First-principles data

As measured, BiMnO3 (monoclinic distorted perovskite, C2/c) has a band gap of 0.9 eV (powder, soft X-ray emission and absorption). PBEsol+DMFT at 600 K, paramagnetic predicts that monoclinic bismuth manganite (space group C2/c) (double counting: following, kelvin: 600) has a gap of the paramagnet by DMFT of 1.2 eV, a paramagnet's largest lasting local moment along one axis by DMFT of 3.9 μB and a largest instantaneous local moment along one axis by DMFT of 3.99 μB.